Computed values

| Crystal | Space group | Case | Method | Remark | V/N [Å^3/atom] | lab value |
|---|---|---|---|---|---|---|
| murdochite-type Ni6MnO8 | Fm-3m | -1.5% uniaxial strain along [110] | PBE | not the ground state | 9.8 | unstrained Ni6MnO8 (Fm-3m): volume = 9.60 Å³/atom (diffraction) |
| Ca4AsBiO | I4mm, tetragonal | - | PBE | - | 25.3 | - |
| Hf2MoN3 | Immm, orthorhombic | - | PBE | - | 11.3 | - |
| C14 ScFe2 | P63/mmc | +2% biaxial strain in the (0001) plane | PET-OMat-S (machine-learned potential) | - | 14.5 | unstrained ScFe2 (Fd-3m): volume = 14.53 Å³/atom (diffraction) |
| GePb2 | I-4m2, tetragonal | - | PET-OMat-S (machine-learned potential) | - | 36.6 | - |
| KLaTi2O6 | Fm-3m | - | r2SCAN | - | 11.9 | - |
| ordered WS1.5Se0.5 | P3m1, trigonal | - | rev-vdW-DF2 | - | 18.3 | - |
| MgPbB4C4 | P2/m | - | SevenNet-0 (machine-learned potential) | - | 11.6 | - |